According to vdW-DF-cx, Ba3Dy2P4S16 (Pbcn, No. 60) has an energy of formation of -1.25 eV/atom.
At the PBEsol level, Tl2TeBr6 (P4/mnc, No. 128) shows a lattice constant a of 7.237 Å and a lattice constant c of 10.988 Å. Measurements on it find a = 7.468, c = 10.682 Å (diffraction).
According to HSE06, RbCaF3 (Pm-3m) has an energy of formation of -3.57 eV/atom.
According to r2SCAN+rVV10, EuIrGe3 (I4mm, No. 107) has an energy of formation of -0.66 eV/atom.